Calculated properties

At the HSE06 level, ZnH12TeO9 in R3 shows a calculated bandgap of 5.92 eV.
According to mTASK, CaBAsO5 in P3121 has an electron effective mass of 0.70 mₑ.
According to rVV10, C6H4ClNO2 in P1 (at 4 GPa) has a lowest optical phonon frequency at Γ (imaginary shown as negative) of 91.71 cm-1.
According to LDA, C7H6As2 in P21 (on the lattice of C7H6P2) (remark: doubtful) has a hole effective mass (harmonic mean over directions) of 2.087 mₑ.
At the PBEsol level, Pu2C3-type yttrium sesquicarbide shows a D(E) averaged from about 0.4 eV below to about 0.4 eV above E_F of 0.358 states/eV per atom.
At the r2SCAN level, Mo7Cr in P4/mmm shows a crystal density of 9.882 g/cc, an average nearest-neighbor distance of 2.696 Å, a unit cell dimension a of 4.412 Å, a lattice constant c of 6.248 Å and a mean distance between the chromium site and the 8 closest atoms of 2.688 Å.
According to r2SCAN+D3(BJ), PtMo3S7Te in Pm (-1.2% uniaxial strain along [100]) has an energy relative to the unstrained structure of 1.416 meV/atom and a tension-positive uniaxial stress of -1.868 GPa.
According to r2SCAN, Sn2Pb3SeTe4 in Imm2 has a hole effective mass (harmonic mean over directions) of 0.087 mₑ.
At the PBEsol level, Ni6CrTi in Pmm2 shows a magnetic moment of 0.00 Bohr magnetons per atom.
At the HSE06 level, Eu2MgZnAl6 in C222 (+1.5% biaxial strain in the (100) plane) shows a volume of 22.5 A^3/atom.
At the PET-OMat-S (machine-learned potential) level, PbNiLuLi in F-43m shows a lowest optical phonon frequency at Γ (imaginary shown as negative) of 116.3 cm-1.
At the TASK level, lead(II) telluride in P63/mmc (-1% uniaxial strain along [0001]) shows a calculated bandgap of 0.85 eV. As measured, unstrained PbTe (phase not stated) has a band gap of 0.3 eV (300 K, direct, at L point).
At the HSE06+D3 level, GeIF3 in Cmc21 (at 3 GPa) (remark: doubtful) shows a hole effective mass (harmonic mean over directions) of 1.511 mₑ.
According to HSE06, lanthanum aluminum oxide in Imma has a calculated direct band gap of 5.283 eV. Measurements on LaAlO3 (perovskite, R-3c) find a band gap of 5.6 eV.
At the r2SCAN+D3(BJ) level, PAt3 in R-3 shows a compression modulus of 9 GPa.
According to HSEsol, K3SeO4F in P-43m has a calculated bandgap of 6.12 eV.
At the PBEsol level, chromium dinitride in P-6m2 shows a compression modulus of 353 GPa. Experimentally, CrN2 (P63/mmc) has a bulk modulus of 286 GPa (in situ high-pressure X-ray diffraction).
According to r2SCAN, Sn2Mo3Cr3 in R-3 has a calculated bandgap of 0.00 eV.
At the r2SCAN level, Al4In3P4Sb3 in R3m shows an E_form of -0.32 eV per atom.
According to PET-OMat-S (machine-learned potential), vanadium dioxide in Fm-3m has a polycrystalline longitudinal sound velocity of 9.395 km s⁻¹, an aggregate shear-wave velocity V_S of 5.149 km s⁻¹ and a θ_D from the mean sound velocity of 814.2 K. As measured, VO2 (phase not stated) has a Debye temperature of 700 K (powder, calorimetric, insulating phase, evaluated at 150 K).
At the rVV10 level, W3VS4Se4 in Imm2 shows a calculated bandgap of 0.00 eV.
At the r2SCAN+D3(BJ) level, phosphorus in R-3m (started as R-3m) shows a unit cell dimension a of 3.354 Å, a lattice constant c of 21.97 Å, a crystal density of 2.882 g/cc, an average nearest-neighbor distance of 2.253 Å and a minimum pair distance r_min around P sites of 2.253 Å. In the lab, P (white, cubic, I-43m) shows a density of 1.823 g/cm³.
According to PET-OMAD-S (machine-learned potential), Al7P6Sb in Cm has a θ_D from the mean sound velocity of 451.6 K.
According to PET-OMAD-S (machine-learned potential), Zn3STe2 in P3m1 has a modulus of rigidity (Hill average) of 24.87 GPa, a polycrystalline Young's modulus (Hill) of 64.73 GPa, an elastic constant C11 of 88.27 GPa, an elastic constant C12 of 39.55 GPa, an elastic constant C13 of 31.62 GPa and an elastic constant C33 of 107.1 GPa.
At the N12 level, silver aluminum oxide in I-42d shows an E_form of -1.88 eV per atom.
At the r2SCAN level, C6H4BBrO2 in C2/c shows a calculated bandgap of 4.03 eV.
According to WC, CaZrNi2Sb2 in R3m (remark: doubtful: it includes the strain energy of another functional's geometry) has an E_form of -0.77 eV per atom.
According to GLLB-SC, C2HgN2Se2 in C2/m (at 0.5 GPa) has an electron effective mass of 0.72 mₑ.
At the PET-MAD-S 1.6 (machine-learned potential) level, Sc3B2N5 in I-4m2 shows an E_form of -1.11 eV per atom.
According to LDA, HfCs2O3 in Cmce (remark: doubtful: it includes the strain energy of another functional's geometry) has an E_form of -2.65 eV per atom.
According to HSE06, ZrTi3B2 in P-1 (+1.5% biaxial strain in the (100) plane, other dimensions held) has a calculated bandgap of 0.00 eV.
At the HSE06 level, MnYC2 in Cmcm (spins up-up-down-down) (remark: doubtful: it includes the strain energy of another functional's geometry) shows an energy relative to the ferromagnetically initialized state of 145.0 meV per Mn atom.